| crystal | symmetry | case | measured | method | remark | result |
|---|---|---|---|---|---|---|
| trigonal NbVS2Se2 | P-3m1, #164 | ISPIN = 1 | - | HSE06 | - | calculated energy band gap 0.00 eV |
| tetragonal intermetallic MoCrIr6 | P4/mmm, #123 | - | - | MACE-MPA-0 (machine-learned potential) | - | formation energy from the elements -0.26 eV atom⁻¹ |
| tetragonal barium tantalum lead oxide (Ba2TaPbO6) | P4/mmm, #123 | - | - | PBEsol | - | formation energy from the elements -2.45 eV atom⁻¹ |
| tetragonal tribarium silicate (Ba3SiO5) | I4/mcm, #140 | - | volume 16.62 Å³/atom (diffraction) | MACE-MPA-0 (machine-learned potential) | - | atomic volume 17.5 Å³/atom |
| monoclinic HfSnS2Se2 | C2/m, #12 | - | - | LDA | - | atomic volume 23.0 Å³/atom |
| LaTaN2O | P3221 | - | - | PBEsol | - | reciprocal of the direction-averaged inverse hole effective mass 1.120 m0; polycrystalline shear modulus in the Voigt-Reuss-Hill approximation 109.9 GPa; VRH Young's modulus 282.4 GPa; median photon energy of the optical transitions 4.625 eV; relative energy vs. the Fmmm polymorph -20.97 meV per atom |
| Ag6AsPS6 | R3 | - | - | PBEsol+D3(BJ) | doubtful: it relaxed to a cell whose proportions differ from the given one's by over 8% | formation energy from the elements -0.19 eV atom⁻¹ |
| rhombohedral cadmium zinc oxide (CdZn3O4) | R-3m, #166 | biaxially strained by +1% in the (0001) plane | - | SevenNet-0+D3(BJ) (machine-learned potential) | - | energy relative to the unstrained structure 1.709 meV per atom; average in-plane stress (tensile positive) 2.519 GPa |
| BaSrZr2O6 | Imm2 | - | - | PET-MAD-S 1.6 (machine-learned potential) | - | atomic volume 14.4 Å³/atom |
| tetragonal intermetallic Mn2AlAu | P4/mmm, #123 | with the lattice vectors of Mn2AlZn | - | PBEsol | - | mean nearest-neighbor separation 2.534 Å; average Au-site bond length (8 nearest neighbors) 2.534 Å |
| Fe2PtAu3Ir2 | Pmmm | +0.8% biaxial strain in the (010) plane | - | r2SCAN | - | calculated energy band gap 0.00 eV |
| tetragonal strontium silver tin selenide (SrAg2SnSe4) | I-42m, #121 | - | - | r2SCAN | - | electronic density of states near the Fermi level (within about 0.2 eV) 0.018 states/eV per atom |
| monoclinic hafnium zirconium tin sulfide (Hf2ZrSnS8) | C2/m, #12 | - | - | r²SCAN+D3(BJ) | - | atomic volume 22.7 Å³/atom |
| tetragonal intermetallic PdCoFe4 | P4/mmm, #123 | - | - | EAM (force field) | doubtful: it relaxed to a cell whose proportions differ from the given one's by over 8% | bulk modulus B_0 184 GPa |
| trigonal Hf2TaS2Se4 | P3m1, #156 | +0.8% uniaxial strain parallel to [0001] | - | r²SCAN+rVV10 | - | cell length a 3.624 Å; length of lattice vector c 18.49 Å; theoretical density 7.249 g/cm^3; mean nearest-neighbor separation 2.586 Å; d_min(S–first shell) 2.511 Å; distance from sulfur to the furthest atom in its first coordination sphere 2.525 Å |
| hexagonal hafnium zirconium iron antimonide (Hf3Zr3FeSb2) | P-62m, #189 | - | - | r2SCAN | - | electronic density of states near the Fermi level (within about 0.2 eV) 0.939 states/eV per atom |
| tetragonal AlB4N5 | I-4, #82 | -3% uniaxial strain parallel to [001] | - | HSE06 | - | CBM effective mass 0.43 m0 |
| TiWCo2Si4 | P2/m | - | - | PET-OMat-S (machine-learned potential) | - | lowest zone-centre optic mode frequency (negative when imaginary) 119.1 cm-1 |
| monoclinic SbGa3N2As2 | Cm, #8 | at 3 GPa | - | r2SCAN | - | electronic density of states near the Fermi level (within about 0.2 eV) 0.193 states/eV per atom |
| rhombohedral In3Ga2P2Sb3 | R3m, #160 | - | - | r2SCAN | - | atomic volume 28.9 Å³/atom |
| monoclinic hafnium zirconium chromium carbide (HfZr2CrC4) | C2/m, #12 | - | - | PBEsol | - | atomic volume 11.5 Å³/atom |
| PbHgSe2 | I-42d | - | - | PBEsol | doubtful: the cell is unstable against strain in DFT | single-crystal elastic constant C11 47.88 GPa; single-crystal elastic constant C12 40.50 GPa; single-crystal elastic constant C13 38.98 GPa; single-crystal elastic constant C33 40.85 GPa; single-crystal elastic constant C44 -2.10 GPa |
| monoclinic magnesium cadmium zinc oxide (Mg2CdZnO4) | Pm, #6 | - | - | PBEsol | - | static dielectric constant 7.9 |
| InAlAs2 | P3m1 | -3% biaxial strain in the (11-20) plane | - | GW (G0W0 from r²SCAN) | - | calculated energy band gap 1.49 eV |
| tetragonal AgCu2PSe4 | P-42m, #111 | with the lattice vectors of AgCu2VSe4 | - | PBEsol | - | calculated energy band gap 0.00 eV |
| trigonal intermetallic Co2AgAl3 | P3m1, #156 | - | - | SevenNet-0 (machine-learned potential) | - | atomic volume 14.7 Å³/atom |
| rhombohedral KClF6 | R-3m, #166 | biaxially strained by +1.6% in the (11-20) plane | - | SCAN | doubtful | reciprocal of the direction-averaged inverse hole effective mass 4.802 m0 |
| β-MoSi2 | P6222 | +1.6% biaxial strain in the (10-10) plane, other dimensions held | - | r2SCAN | - | calculated smallest valence-to-conduction band gap at the same k-point 0.679 eV |
| magnesium metagermanate ilmenite | - | +0.5% uniaxial strain parallel to [0001] | unstrained MgGeO3 (R-3): volume 9.67 Å³/atom (diffraction) | rigid-ion Morse (force field) | - | atomic volume 10.0 Å³/atom |
| trigonal IrC6N6H3 | P-31m, #162 | - | - | PET-OMat-S (machine-learned potential) | - | single-crystal elastic constant C44 63.97 GPa; Hill-averaged Poisson ratio 0.314; polycrystalline longitudinal sound velocity 5.526 km s⁻¹; transverse elastic wave velocity in the polycrystal 2.876 km s⁻¹; Debye temperature from elastic constants 396.1 K |
| K2In2S3Te | C2 | +2% biaxial strain in the (010) plane | - | PET-OMat-S (machine-learned potential) | - | energy relative to the unstrained structure 3.008 meV per atom; average in-plane stress (tensile positive) 0.686 GPa |
| MnAlGe | Pmmn | spins up-down-up-down | MnAlGe (P4/nmm): volume 15.15 Å³/atom (diffraction) | LDA | doubtful | atomic volume 14.1 Å³/atom |